crystal	space group	system	theory	remark	result	observed
Al₂B₃GaN₆	P31m, trigonal	V_B (q = 0), 36-atom supercell, referenced to the pure elements	DFT-LDA	doubtful: it includes the strain energy of another functional's geometry	formation enthalpy 6.63 eV	-
GaTi₃ (111) surface	Pm3̄m, cubic	11.5 Å thick layer	HSE06 hybrid DFT	doubtful: it includes the strain energy of another functional's geometry	surface formation energy 2.07 J/m²	-
ordered PbSe₀.₅Te₀.₅	C2/m, monoclinic	-	GGA-PBEsol	-	calculated widest DOS gap near the Fermi level E_F 0.392 eV; calculated highest occupied to lowest unoccupied eigenvalue gap 0.392 eV	PbSe0.5Te0.5 (alloy, Fm-3m): band gap = 0.3 eV (300 K, optical gap)
D03 Fe₃Ga	-	Ti_Ga, substitution level 1/8	r2SCAN meta-GGA	doubtful	substitution energy E_sub -0.69 eV	-
Fe₂OS₂Sr	Pmmn, orthorhombic	Ga_Fe, x_Ga = 12.5%	rev-vdW-DF2	not the ground state	electronic DOS in a window of about ±0.4 eV centered on the Fermi energy 0.514 states/eV per atom; spin polarization P close to the Fermi level -52.29 %; net spin magnetisation per cell 26.93 Bohr magnetons; maximum spin magnetic moment on a single atom 3.308 Bohr magnetons	-
ordered Hf₁.₅Ti₀.₅N	Amm2, orthorhombic	V_Hf (q = 0) (site 1 of 2), 24 atoms per supercell	MS1	-	electronic DOS in a window of about ±0.4 eV centered on the Fermi energy 0.521 states/eV per atom	-
Ruddlesden-Popper Ba₂O₄Zr	-	Au_Zr, substitution level 1/5	r2SCAN meta-GGA	doubtful	substitution energy E_sub 11.55 eV	-
Br₃ClI₄Zr₂	P1, triclinic	-	r²SCAN+D3(BJ)	-	mean atomic volume 36.4 Å³/atom	-
Ni₃Rh₂	-	film, in (0001) orientation,, thickness ≈ 10 Å, indexed as {111} in the underlying cubic cell	GGA-PBEsol	-	total magnetic moment per atom 0.73 Bohr magnetons per atom	-
C₅Ge₃Si₆Sn₂	Pm, monoclinic	V_Si (q = 0) (site 6 of 6), 32 atoms per supercell	r2SCAN meta-GGA	doubtful: the result may have an error that comes from the set-up or the analysis	avg. 1NN radial relaxation around the defect (+ outward, − inward) 0.109 angstrom	-
In₂Pd₈Zn (110) surface	C2/m, monoclinic	7.8 Å thick layer	WC	-	E_vac − E_F 4.43 eV	-
Co₈Fe (100) surface	I4/mmm, tetragonal	14.8 Å thick layer	optPBE-vdW	doubtful: it includes the strain energy of another functional's geometry	surface formation energy 2.61 J/m²	-